Computed values

formula  space group  system  theory  remark  result  observed
Ba₂SrCaSb₂O  No. 71  mobile holes (h⁺)  HSE06 + spin-orbit coupling  -  Seebeck coefficient S at T = 600 K and doping concentration 1e+18 cm⁻³ 471 μV/K; Seebeck coefficient S at T = 600 K and doping concentration 1e+19 cm⁻³ 277 μV/K; Seebeck coefficient S at T = 600 K and doping concentration 1e+20 cm⁻³ 104 μV/K; Seebeck coefficient S at T = 600 K and doping concentration 1e+21 cm⁻³ 40 μV/K  -
BiMnSbO₆  No. 163  calculated at 300 K  r²SCAN+U  -  cubic anharmonic force as a percentage of the harmonic force at classical thermal displacements 13; percentage contribution of four-phonon processes to the scattering of heat-carrying phonons 8; wave-like tunneling share of κL in percent 6  -
BaPtO₃  No. 186  -  r2SCAN meta-GGA  signs depend on the cell's orientation  ionic contribution to the Pockels coefficient r33 0.75 pm/V; ionic contribution to the Pockels coefficient r13 0.64 pm/V; ionic contribution to the Pockels coefficient r51 0.41 pm/V  -
ω-Zr  No. 191  calculated at 600 K  r2SCAN meta-GGA  -  cubic anharmonic force as a percentage of the harmonic force at classical thermal displacements 18; percentage contribution of four-phonon processes to the scattering of heat-carrying phonons 15; wave-like tunneling share of κL in percent 2  -
GaH₂(BH₄)  No. 15  conduction electrons  HSE06 + spin-orbit coupling  -  maximum PF/τ at 300 K 9.5 ×10¹⁰ W/(m K² s); maximum PF/τ at 600 K 23 ×10¹⁰ W/(m K² s); maximum PF/τ at 900 K 30 ×10¹⁰ W/(m K² s)  -
As₂S₃  No. 62  -  r²SCAN+rVV10  -  E_form -0.13 eV atom⁻¹  As2S3 (P21/c): formation enthalpy -91.61 kJ/mol, or -0.1899 eV/atom (298 K, fluorine bomb calorimetry)
Ba₂Sn₃O₈  No. 12  mobile holes (h⁺)  HSE06 + spin-orbit coupling  -  Seebeck coefficient S at T = 300 K and doping concentration 1e+18 cm⁻³ 652 μV/K; Seebeck coefficient S at T = 300 K and doping concentration 1e+19 cm⁻³ 454 μV/K; Seebeck coefficient S at T = 300 K and doping concentration 1e+20 cm⁻³ 258 μV/K; Seebeck coefficient S at T = 300 K and doping concentration 1e+21 cm⁻³ 75 μV/K  -
kesterite Ag2ZnGeS4  I-4  -  HSE06 hybrid DFT  -  electronic part of the relative permittivity (εel) 5.87; refraction index 2.42; birefringence magnitude 0.051; normal-incidence reflectance below the band gap 0.173; αe 25.4 Å³ per formula unit  -
ZnSnTeO6  P321  at 600 K  r2SCAN meta-GGA  -  frequency at which the normalised accumulated lattice thermal conductivity for 100 nm crystallites reaches 50% 65 cm⁻¹; frequency at which the normalised accumulated lattice thermal conductivity for 100 nm crystallites reaches 90% 222 cm⁻¹  -
Hf₃Si₂  No. 127  -  r2SCAN meta-GGA  -  percent a-axis strain at 1% volumetric strain 0.28; Δc/c0 in percent at a ΔV/V0 of 1% 0.44  -
BaPdPtSb₂  No. 139  -  r2SCAN meta-GGA  -  ωp (E ∥ a) 4.2 eV; plasma energy along the c axis 2.5 eV  -
Li₄Zn(NH₂)₆  No. 20  -  r2SCAN meta-GGA  signs depend on the cell's orientation  electronic part of the linear electro-optic coefficient r63 -0.62 pm/V; electronic part of the linear electro-optic coefficient r52 -0.67 pm/V; electronic part of the linear electro-optic coefficient r41 -0.62 pm/V  -
Na₂PtF₆  No. 150  -  r2SCAN meta-GGA  signs depend on the cell's orientation  nonlinear optical coefficient d11 -0.01 pm/V  -
NaAu(SO₄)₂  No. 14  conduction electrons  r²SCAN + spin-orbit coupling  The electrons are so heavy that they may hop rather than move in bands, which the calculation assumes  maximum PF/τ at 300 K 5.7 ×10¹⁰ W/(m K² s); maximum PF/τ at 600 K 3.6 ×10¹⁰ W/(m K² s); maximum PF/τ at 900 K 2.5 ×10¹⁰ W/(m K² s)  -
Y₂Si₄CN₆  No. 14  -  r2SCAN meta-GGA  -  electronic part of the relative permittivity (εel) 5.23; lattice contribution to the static dielectric constant 11.2; refraction index 2.29; birefringence magnitude 0.040; normal-incidence reflectance below the band gap 0.153; αe 21.2 Å³ per formula unit  -
Ca2SeS  P4/mmm  at 600 K  r2SCAN meta-GGA  -  cubic anharmonic force as a percentage of the harmonic force at classical thermal displacements 22; percentage contribution of four-phonon processes to the scattering of heat-carrying phonons 19; wave-like tunneling share of κL in percent 3  -